{"formula": "ordered GeSb₂Se₀.₅Te₃.₅", "sg": "Cm, monoclinic", "case": "under uniaxial strain of -1.6% in the [010] direction", "xc": "rVV10", "cell volume per atom [Å3/atom]": 31.9}
{"formula": "Zn₂PBr", "case": "2D sheet, uniaxially strained by +0.75% along a shortest lattice vector", "xc": "PBEsol", "remark": "doubtful", "electron affinity χ [eV]": 4.06}
{"formula": "HfZrO4", "sg": "P-4m2", "case": "+0.8% uniaxial strain along [110]", "xc": "WC", "calculated band gap E_g [eV]": 4.15}
{"formula": "zirconium germanate", "sg": "I4̄m2, tetragonal", "case": "(110) biaxial strain, ε = +3%", "xc": "HSE06@PBE", "calculated band gap E_g [eV]": 4.39}
{"formula": "Fe₂Co₃Au₃", "sg": "Pmmm, orthorhombic", "xc": "PBE", "length of lattice vector a [angstrom]": 3.803, "cell parameter along the b axis [angstrom]": 3.831, "cell parameter along the c axis [angstrom]": 7.620, "volumetric mass density [g cm⁻³]": 13.15, "average nearest-neighbor distance [angstrom]": 2.623}
{"formula": "aluminum niobate", "sg": "Pmn2₁, orthorhombic", "xc": "MACE-MPA-0 (machine-learned potential)", "enthalpy of formation [eV/atom]": -2.77}
{"formula": "Mg₂Cd₂ZnHgTe₆", "sg": "P1, triclinic", "xc": "PBE+D3", "m_h* (harmonic average over directions) [m0]": 0.209}
{"formula": "HfTiO4", "sg": "Cmmm", "xc": "AM05", "remark": "doubtful: it includes the strain energy of another functional's geometry", "total energy with respect to the P4̄m2 structure [meV per atom]": -66.83}
{"formula": "PbTaCSn", "sg": "Pmm2, orthorhombic", "xc": "optB88-vdW", "remark": "doubtful: it includes the strain energy of another functional's geometry", "enthalpy of formation [eV/atom]": 0.55}
{"formula": "CdMnSeTe", "sg": "Cm, monoclinic", "case": "under uniaxial strain of -0.75% in the [100] direction", "xc": "LDA", "net magnetic moment μ [Bohr magnetons per atom]": 0.00}
{"formula": "TaMoS4", "sg": "P-6m2", "case": "-2.4% biaxial strain in the (0001) plane", "xc": "LDA", "electronic density of states near the Fermi level (within about 0.2 eV) [states/eV per atom]": 0.391}
{"formula": "TaWC2", "sg": "P4/mmm", "xc": "r2SCAN", "length of lattice vector a [angstrom]": 3.119, "cell parameter along the c axis [angstrom]": 4.432, "volumetric mass density [g cm⁻³]": 14.97, "average nearest-neighbor distance [angstrom]": 2.206, "shortest C–neighbor distance in the first coordination shell [angstrom]": 2.206, "first-shell C bond distance (max.) [angstrom]": 2.216}
{"formula": "SrZn₂Ge₂", "sg": "I4/mmm, tetragonal", "case": "biaxially strained by +2% in the (001) plane, cell otherwise fixed", "xc": "SevenNet-0 (machine-learned potential)", "total energy per atom referenced to zero strain [meV per atom]": 5.087, "average in-plane stress (tensile positive) [GPa]": 1.839}
{"formula": "WMo2S4Se2", "sg": "Cm", "case": "+1.5% uniaxial strain along [010]", "xc": "PBE+D3(BJ)", "length of lattice vector a [angstrom]": 12.37, "cell parameter along the b axis [angstrom]": 3.246, "cell parameter along the c axis [angstrom]": 9.609, "volumetric mass density [g cm⁻³]": 6.691, "average nearest-neighbor distance [angstrom]": 2.424, "shortest Mo–neighbor distance in the first coordination shell [angstrom]": 2.389}
{"formula": "cubic zirconium dioxide", "sg": "Fm3̄m, cubic", "expt.": "density = 5.89 g/cm³ (cubic, single crystal, synthetic gem cubic zirconia), a = 5.12 Å (cubic fluorite, value depends on stabiliser content)", "xc": "r2SCAN", "volumetric mass density [g cm⁻³]": 6.199, "average nearest-neighbor distance [angstrom]": 2.205, "length of lattice vector a [angstrom]": 5.092, "mean bond length between the Zr site and its 8 nearest neighbours [angstrom]": 2.205}
{"formula": "ScGe₂SbTe₅", "sg": "P3m1, trigonal", "xc": "rev-vdW-DF2", "cell volume per atom [Å3/atom]": 29.2}
{"formula": "LiCa₃MgB₃N₆", "sg": "R3̄m, rhombohedral", "case": "(0001) biaxial strain, ε = +2.4%", "xc": "SevenNet-l3i5+D3(BJ) (machine-learned potential)", "total energy per atom referenced to zero strain [meV per atom]": 7.560, "average in-plane stress (tensile positive) [GPa]": 4.122}
{"formula": "Ti5Al2C3", "sg": "R-3m", "case": "+2% biaxial strain in the (0001) plane", "expt.": "unstrained Ti5Al2C3 (R-3m): a = 3.064, c = 48.23 Å (powder, X-ray diffraction)", "xc": "LDA", "length of lattice vector a [angstrom]": 3.084, "cell parameter along the c axis [angstrom]": 47.27, "volumetric mass density [g cm⁻³]": 4.214, "average nearest-neighbor distance [angstrom]": 2.242, "shortest C–neighbor distance in the first coordination shell [angstrom]": 2.061, "first-shell C bond distance (max.) [angstrom]": 2.183}
{"formula": "iron diantimonide", "sg": "I4/mcm, tetragonal", "xc": "r2SCAN", "remark": "not the ground state; doubtful: it includes the strain energy of another functional's geometry", "total energy with respect to the Pnnm structure [meV per atom]": 151.9}
{"formula": "ordered Si₂.₅Ge₀.₅C₂", "sg": "Cm, monoclinic", "case": "(001) biaxial strain, ε = +0.8%", "xc": "PBEsol", "first-shell Ge bond distance (max.) [angstrom]": 2.301, "strain perpendicular to the (001) plane [%]": -0.506}
{"formula": "NiCrO4", "sg": "Pnma", "xc": "SevenNet-0 (machine-learned potential)", "lowest q = 0 optical phonon frequency ν_opt (minus sign if imaginary) [cm^-1]": 42.52}
{"formula": "TaSi₃C₄", "sg": "P3m1, trigonal", "case": "under uniaxial strain of -0.8% in the [0001] direction", "xc": "GFN1-xTB (tight binding)", "cell volume per atom [Å3/atom]": 11.9}
{"formula": "TaW₅Mo₂", "sg": "Pm, monoclinic", "case": "(010) biaxial strain, ε = +2%", "xc": "EAM (force field)", "total energy per atom referenced to zero strain [meV per atom]": 18.57, "average in-plane stress (tensile positive) [GPa]": 8.917}
{"formula": "ReSSe", "case": "2D sheet", "xc": "PBEsol", "lowest q = 0 optical phonon frequency ν_opt (minus sign if imaginary) [cm^-1]": 129.7}